Calculated properties

Calculations on a Sn₂CGe(112̄0) slab [No. 160] (7.8 Å film) with DFT (PBE) yield a theoretical energy band gap of 0.2 eV.
With HSE06 hybrid DFT, we obtain for a freestanding sheet of Cr₂Si₂TeS₅ (remark: not the ground state) a theoretical energy band gap of 1.8 eV.
Calculations on a freestanding sheet of Ga₄Se₃S [No. 8] (1 layer) with HSE06@PBE yield a theoretical energy band gap of 2.9 eV.
Calculations on a GaP(110) slab (3.8 Å film) with r2SCAN meta-GGA yield a theoretical energy band gap of 2.1 eV. In the lab, bulk GaP (zincblende, F-43m) shows a band gap of 2.27 eV (300 K, indirect).
With PBE0, we obtain for beta-MgCl2 [P-3m1] a theoretical energy band gap of 7.7 eV. When MgCl2 (R-3m) is measured, the band gap is 9.2 eV.
Calculations on the (11-20) surface of BiSb [R3m] (13.3 Å film) with HSEsol yield a theoretical energy band gap of 0.4 eV.
Calculations on a CdZnSe₂(112̄0) slab [No. 156] (8.3 Å film) with DFT-LDA yield a theoretical energy band gap of 1.8 eV. As measured, bulk CdZnSe2 (alloy, F-43m) has a band gap of 2.1 eV (experimental value quoted from Adachi's 2009 compilation).
Calculations on Sr₄InBi [No. 99] with DFT (PBE) yield a theoretical energy band gap of 0.0 eV.
With PBE+D3(BJ), we obtain for a freestanding sheet of PtSeTe [No. 156] (4 layers) a theoretical energy band gap of 0.0 eV.
With HSE06@PBE, we obtain for Mg₂Zn₂SnGe₃O₁₂ [No. 146] a theoretical energy band gap of 4.2 eV.
With HSE06@PBE, we obtain for GeSiO4 [I41md] a theoretical energy band gap of 4.6 eV.
With r2SCAN meta-GGA, we obtain for a freestanding sheet of HfSeTe [No. 156] (2 layers) a theoretical energy band gap of 0.0 eV.